Cd5TeS4 (I-4m2) by HSE06 -> computed minimum direct band gap 1.40 eV, bandgap calculated with spin–orbit coupling (SOC) 1.18 eV [observed: CdS0.8Te0.2 (alloy): optical gap = 2.0 eV (film, direct allowed transition, Tauc plot); CdS0.8Te0.2 (alloy, wurtzite, P63mc): optical gap = 2.0 eV (film, direct allowed transition, optical transmission)]
CdClF (R-3m) by HSE06 -> computed bandgap 4.6 eV
monoclinic ScOF (P21/c) by r2SCAN+rVV10 -> atomic volume 11 A^3/atom [observed: volume = 11.46 Å³/atom (diffraction)]
Sc2TeS (R-3m) by r2SCAN+rVV10 -> formation energy -1.7 eV atom⁻¹
Cs2NaSbCl6 double perovskite by HSE06 -> computed bandgap 3.9 eV
Mn16O3SF24 (I-42m) by r2SCAN+U -> G 27 GPa, E 75 GPa
NiMn2Se4 (Fd-3m) by r2SCAN -> atomic volume 20 A^3/atom
NaSrHfSbO6 (F-43m) by HSE06 -> total magnetic moment per atom 0.0 μB/atom
CuNi3O6 (Cmmm), double counting: following, kelvin: 600 by r2SCAN+DMFT at 600 K, paramagnetic -> gap in the paramagnetic DMFT spectral function 0.0 eV
Sc2SnP (R-3m) by r2SCAN -> atomic volume 22 A^3/atom
BaSrSiS4 (P2_1/c) by r2SCAN -> formation energy -1.8 eV atom⁻¹
Zn16Hf7WO32 (C2/m) by r2SCAN (remark: the magnetic order is undecided) -> largest site-resolved magnetic moment 0.93 μ_B, magnetization 0.03 T, energy by which FM order is favored over the best competing order 0.0 meV per magnetic atom
Hf6C (P-31m) by LDA -> computed bandgap 0.0 eV
RbNa2NbO4 (I-42m) by r2SCAN -> computed bandgap 4.8 eV
(111)-oriented RuIr7 surface (Fm-3m) by RPBE -> DFT (RPBE) adsorption energy for N* 0.00 eV
W3GaAl3Ge2 (C2), (110) surface by r2SCAN -> surface formation energy 2.0 J m-2